DFT results

| Crystal | Space group | measured | Functional | V/N [A^3/atom] |
|---|---|---|---|---|
| Cu<sub>3</sub>Sn | I4/mmm, no. 139 | Cu3Sn (Cmcm): volume 14.27 Å³/atom (293 K, diffraction) | DFT-LDA | 13 |
| elpasolite Cs<sub>2</sub>KGaF<sub>6</sub> | - | - | SevenNet-l3i5 (machine-learned potential) | 19 |
| KYSe2 | P-3m1 | - | BLYP | 31 |
| Cr<sub>3</sub>Ge | Pm-3m, no. 221 | - | r2SCAN meta-GGA | 12 |